DFT results

Formula  Space group  System  Method  Remark  Result  experiment
TaLu2LaO7  Cmcm  (001) biaxial strain, ε = -0.75%  PBEsol  -  median optical transition energy 8.444 eV; strain-induced change in total energy 1.705 meV/atom; average in-plane stress (σxx + σyy)/2 (tensile > 0) -2.426 GPa  -
NiZr6Se2  P-62m  -  LDA  -  density of states within about 0.2 eV of the Fermi energy 0.648 states/eV per atom  -
SnMg4Te4Se  Cm  -  HSE06  -  computed bandgap 2.01 eV  -
Zr2Sc2Se3S3  Pm  -  rev-vdW-DF2  doubtful  density of states within about 0.2 eV of the Fermi energy 0.282 states/eV per atom  -
Fe2Pr2O3Se2  I4/mmm  (001) biaxial strain, ε = +1.5%  PBEsol  -  net magnetization 1.23 μB per atom  -
Nb4NaK3O12  Im-3m  (111) biaxial strain, ε = -2.4%  HSE06  -  computed bandgap 2.85 eV  -
CoCaOS  Cmc21  -  LDA  -  maximum site-projected spin moment 1.813 μB  CoCaOS (P63mc): ordered moment 2.72 μB (for Co, 8 K, neutron powder diffraction)
LuGa2Al2  I4/mmm  -  r²SCAN  -  formation energy -0.34 eV/atom  -
GaLuB2O6  R-3  -  SevenNet-0 (machine-learned potential)  without LO-TO splitting  highest-frequency Γ mode without LO–TO splitting 1191 cm^-1  -
molybdenum(III) bromide (MoBr3)  Pm-3m  -  HSE06  not the ground state; doubtful: the result may owe much to the strain of another method's geometry  maximum site-projected spin moment 2.451 μB  -
IrHf  P4/mmm  -  MACE-MPA-0 (machine-learned potential)  -  bulk modulus B0 176 GPa  -
In3VO7  R3m  +2% biaxial strain in the (0001) plane  HSE06  -  cell length a 8.840 Å; lattice constant c 7.358 Å; ρ 5.076 g/cm3; avg. NN distance rNN 1.896 Å; minimum distance from In to its nearest neighbors 2.061 Å; longest In bond length in the first coordination shell 2.282 Å  -